Calculated properties

optB86b-vdW run on Lu2O3 (Ia-3) finished: G (polycrystalline average) = 70.0 GPa, isotropic Young's modulus = 183 GPa, Poisson's ratio (polycrystalline average) = 0.306, stiffness matrix element C11 = 236 GPa, stiffness matrix element C12 = 118 GPa, stiffness matrix element C13 = 118 GPa; vs lab value: shear modulus = 69.31 GPa (Mn2O3 type, polycrystal, 293 K, 96% dense, resonance), Young's modulus = 200 GPa (ceramic), Poisson's ratio = 0.287 (polycrystal, 95.7% dense, 293 K, sonic resonance)
vdW-DF-cx run on CuFeSe2 (P-42m) finished: E_form = -0.2 eV per atom
PBE+D3 run on B2 CsI finished: NAC-corrected ω_max at Γ = 86.7 cm⁻¹, Γ-point LO phonon wavenumber = 86.7 cm⁻¹; vs lab value: zone-centre LO phonon = 85 cm⁻¹ (CsCl type, infrared reflectivity oscillator fit)
r2SCAN+rVV10 run on ScSI (No. 59) finished: cell length a = 3.901 Å, unit cell dimension b = 5.070 Å, c-axis length = 8.939 Å
vdW-DF3-opt2 run on Ni2B (I4/mcm) finished: cell length a = 4.947 Å, c-axis length = 4.248 Å; vs lab value: a = 4.989, c = 4.246 Å (CuAl2 type, X-ray powder diffraction)
r2SCANh run on hcp Tb (remark: 4f moments left out) finished: spin moment per Tb atom = 0.40 μ_B; vs lab value: ordered moment = 9.5 μB (hcp, for Tb, neutron diffraction)
r2SCANh run on half-Heusler ZrNiSn (F-43m), on the r2SCAN structure finished: calculated smallest direct band-gap energy Eg,dir = 1.52 eV; vs lab value: smallest direct gap = 1.0 eV (half-Heusler, single crystal, optical reflectivity with Kramers-Kronig analysis)
DD-RSH-CAM with spin-orbit coupling run on RbBa₂P₅O₁₅ (No. 7), with r2SCAN cell and atomic positions finished: calculated smallest direct band-gap energy Eg,dir = 10.01 eV
B3LYP run on InBr (No. 63) (remark: it relaxed far from the starting structure) finished: calculated smallest direct band-gap energy Eg,dir = 3.73 eV; vs lab value: smallest direct gap = 2.33 eV (2 K, polarised reflection)
PBE run on defect chalcopyrite HgIn₂Te₄ finished: E_form = -0.3 eV per atom
r2SCAN0 run on RbSc(SeO₃)₂ (No. 186) finished: atomic volume = 17 Å³/atom; vs lab value: volume = 16.57 Å³/atom (298 K, diffraction)
LAK run on cubic Tl₂O₃ finished: E_form = -0.8 eV per atom; vs lab value: formation enthalpy = -390.6 kJ/mol (298 K)
LDA run on C15 HfMo₂ finished: cell length a = 7.442 Å; vs lab value: a = 7.562 Å (MgCu2 type)
RPBE run on 2H-GaS (remark: it relaxed far from the starting structure) finished: atomic volume = 28 Å³/atom; vs lab value: volume = 21.57 Å³/atom (diffraction)
vdW-DF2 run on half-Heusler ErPdBi finished: stiffness matrix element C33 = 96.8 GPa, stiffness matrix element C44 = 29.2 GPa, stiffness matrix element C66 = 29.2 GPa
MS2 run on Mo₂S₃ (No. 11) finished: E_form = -0.7 eV per atom; vs lab value: formation enthalpy = -406.7 kJ/mol (monoclinic, 298 K)
r²SCAN run on chalcopyrite CuGaSe₂ finished: stiffness matrix element C33 = 96.8 GPa, stiffness matrix element C44 = 44.1 GPa, stiffness matrix element C66 = 44.5 GPa
SCAN run on BaMn₂P₂ (No. 139) (remark: in its own antiferromagnetic order) finished: total magnetic moment per atom = 0.0 Bohr magnetons per atom
RPBE run on Pb5S2I6 (C2/m) (remark: it relaxed far from the starting structure) finished: E_form = -0.6 eV per atom
r²SCAN run on B19 TiPt (Pmma) finished: E_form = -1.0 eV per atom
LDA run on Co2TiSi (Fm-3m) finished: atomic volume = 11 Å³/atom
PBE run on Eu₃S₄ (No. 220) finished: atomic volume = 22 Å³/atom; vs lab value: volume = 22.14 Å³/atom (diffraction)
PBE run on LiBaF3 (Pm-3m) finished: static dielectric constant = 19; vs lab value: static permittivity = 11.71 (cubic)
r2SCAN+rVV10 run on eta-carbide-type Ti₄Ni₂O finished: G (polycrystalline average) = 103 GPa, isotropic Young's modulus = 258 GPa, Poisson's ratio (polycrystalline average) = 0.257, stiffness matrix element C11 = 310 GPa, stiffness matrix element C12 = 110 GPa, stiffness matrix element C13 = 110 GPa; vs lab value: Ti4Ni2O (phase not stated): Young's modulus = 261.9 GPa (reaction phase in brazed joint, nanoindentation)
HSEsol run on skutterudite CoP₃ finished: stiffness matrix element C33 = 372 GPa, stiffness matrix element C44 = 133 GPa, stiffness matrix element C66 = 133 GPa
HSE06+D3 run on RbCu₂VS₄ (No. 40) finished: E_form = -0.9 eV per atom
r2SCAN+D3 run on TmPO4 (I41/amd) (remark: the highest of several in any direction) finished: Γ-point LO phonon wavenumber = 1201 cm⁻¹
vdW-DF-cx run on Nb₄AlC₃ MAX phase finished: bulk modulus K = 227 GPa
r²SCAN run on Cs₂Cd₃Te₄ (No. 72) finished: calculated band gap = 2.2 eV; vs lab value: band gap = 2.45 eV (direct)
r2SCAN0 run on EuGa₂Se₄ (No. 70) finished: E_form = -1.3 eV per atom
revPBE run on CsHoZnTe3 (Cmcm) finished: cell length a = 4.486 Å, unit cell dimension b = 17.823 Å, c-axis length = 11.848 Å; vs lab value: a = 4.376, b = 16.721, c = 11.582 Å (153 K, X-ray diffraction, on the paper's own axes)
HSE06 run on K₃B₆O₁₀Br (No. 160) finished: atomic volume = 13 Å³/atom; vs lab value: volume = 13.08 Å³/atom (293 K, diffraction)